Computed values

1. Zr6AlSiC4 (space group P-6m2, hexagonal): PBEsol D(E) averaged from about 0.4 eV below to about 0.4 eV above E_F 0.294 states/eV per atom
2. rock-salt LiBr (space group Fm-3m): PBE electron effective mass 0.34 mₑ
3. TlVO2F2 (space group P21): r²SCAN maximum local spin moment 0.000 Bohr magnetons
4. ordered W0.5Mo0.5Se2 (space group P-6m2, hexagonal): HSE06@PBE computed electronic band gap 1.20 eV [lab value: W0.5Mo0.5Se2 (monolayer, P63/mmc): optical gap = 1.63 eV (monolayer, 12 K, photoluminescence)]
5. GeTiO4 (space group Cmmm, orthorhombic): PBE G_H 116.5 GPa, E_Hill 293.4 GPa, Poisson's ratio (Voigt–Reuss–Hill average) 0.260, longitudinal sound speed in the polycrystalline material 8.488 km s⁻¹, polycrystalline shear wave velocity 4.836 km s⁻¹
6. YGa2 (space group P6/mmm): LDA+SOC D(E) averaged from about 0.2 eV below to about 0.2 eV above E_F 0.415 states/eV per atom, average Fermi velocity 6.325 10⁵ m/s
7. boron nitride (space group F-43m, cubic), -1.5% uniaxial strain along [111]: CHGNet 0.3.0 (machine-learned potential) min. optical phonon freq. at Γ (imag. as negative) 754.1 1/cm
8. Ruddlesden–Popper KLaTiO4, +1% biaxial strain in the (001) plane: CHGNet 0.3.0 (machine-learned potential) E_strain 1.317 meV per atom, half-trace of the in-plane stress tensor (compression negative) 1.283 GPa
9. PHF2 (space group P212121), at 1.5 GPa: r2SCAN+D3(BJ) lattice constant a 4.131 Å, cell length b 5.927 Å, lattice parameter c 7.313 Å, mass density 2.596 g/cm^3, average nearest-neighbor distance ⟨d_NN⟩ 1.505 Å, distance from hydrogen to the closest atom in its first coordination shell 1.403 Å
10. zirconium ditelluride (space group P-3m1, trigonal): PBE+D3(BJ) basal-plane ρλ 22.53 10⁻¹⁶ Ω m², product of resistivity and electron mean free path along the c direction 62.85 10⁻¹⁶ Ω m²
11. InGaAl5As7 (space group Cm, monoclinic), +2% uniaxial strain along [010]: PBE lattice constant a 17.70 Å, cell length b 4.181 Å, lattice parameter c 10.01 Å, mass density 4.072 g/cm^3, average nearest-neighbor distance ⟨d_NN⟩ 2.494 Å, distance from aluminum to the closest atom in its first coordination shell 2.468 Å
12. Mg5ZnSe6 (space group P4/mmm, tetragonal): LDA electron effective mass 0.30 mₑ
13. Dy3Cr2B2C3 (space group I4/mmm): PBE mean atomic volume 13.8 A^3/atom
14. NaGaS2 (space group I4/mcm, tetragonal): HSE06@PBE computed electronic band gap 3.59 eV
15. 4H-silicon (space group P63/mmc, hexagonal): Tersoff (force field) mean atomic volume 20.0 A^3/atom [lab value: Si (Fd-3m): volume = 20.02 Å³/atom (diffraction)]
16. Fe3CoNi2 (space group C2/m, monoclinic), +2% uniaxial strain along [001], other dimensions held: PBEsol computed electronic band gap 0.00 eV